First-principles data

| Compound | Space group | System | Functional | Energy above the Pourbaix hull at pH = 0 and E = 0 V [eV atom⁻¹] | Fraction of non-O, non-H atoms dissolved or released as gas at pH 0 and 0 V [%] | Volume ratio of oxygen-containing solid products to the parent phase at pH 0 and 0 V |
|---|---|---|---|---|---|---|
| Ca2InN | Cmcm | pH: 0 | a Pourbaix diagram (r2SCAN, with tabulated energies of ions and oxides) | 2.96 | 100 | 0.0 |